Computed values

- Ni$_{4}$GeSi$_{3}$ (space group Pm), +2% strain applied along the [010] axis: SevenNet-0 (machine-learned potential) volume per atom 12.6 Å3/atom
- NbHfC$_{2}$ (space group Pmmm): PET-OMat-S (machine-learned potential) volume per atom 11.9 Å3/atom
- InAgTe$_{2}$ (space group I-42d): DFT (PBE) volume per atom 35.0 Å3/atom [measured: volume = 33.02 Å³/atom (diffraction)]
- Sn$_{3}$Si$_{4}$Ge$_{7}$ (space group R3m), R3m-type order, 29% pairs of dissimilar atoms: AM05 volume per atom 24.8 Å3/atom